DFT results

Within r2SCAN+rVV10, Li3AtBr2 [No. 9] is found to have an electron band mass of 0.35 m_e. Within r²SCAN, Ti4IrSb2 [No. 140] is found to have a calculated band gap of 0.00 eV. Hf2TiAl [No. 51] was studied in r²SCAN, where its plasma frequency ω_p equals 3.00 eV, its √⟨v_F²⟩ equals 3.51 ×10⁵ m/s, its ρ·λ equals 21.0 ×10⁻¹⁶ Ω m², its minimum plasma energy ħω_p equals 1.98 eV, its Drude plasma energy (maximum over directions) equals 4.29 eV and its resistivity–mean free path product along the best axis equals 11.8 ×10⁻¹⁶ Ω m². Within r²SCAN, Y2O2(CO3) [No. 40] is found to have a second-order elastic constant C44 of 37.6 GPa, a second-order elastic constant C55 of 80.4 GPa and a second-order elastic constant C66 of 65.1 GPa. Ca4RhPd [No. 15] was studied in r²SCAN, where its plasma frequency ω_p equals 2.88 eV, its √⟨v_F²⟩ equals 4.38 ×10⁵ m/s, its ρ·λ equals 27.3 ×10⁻¹⁶ Ω m², its minimum plasma energy ħω_p equals 2.38 eV, its Drude plasma energy (maximum over directions) equals 3.55 eV and its resistivity–mean free path product along the best axis equals 19.1 ×10⁻¹⁶ Ω m². Hf2TaFe5B2 [No. 127] was studied in r²SCAN, where its volume per atom equals 11.8 Å³/atom. Within r²SCAN, Ca2NiPt3Ge4 [No. 115] is found to have an average atomic basin volume of calcium from Bader analysis of 13.5 Å^3, an average atomic basin volume of nickel from Bader analysis of 15.2 Å^3, an average atomic basin volume of platinum from Bader analysis of 24.6 Å^3 and an average atomic basin volume of germanium from Bader analysis of 16.6 Å^3. As measured, K2Na2Eu4Nb2O13 (C2/c) has a volume of 14.85 Å³/atom (294 K, diffraction). K2Na2Eu4Nb2O13 [No. 15] was studied in r²SCAN, where its volume per atom equals 14.8 Å³/atom.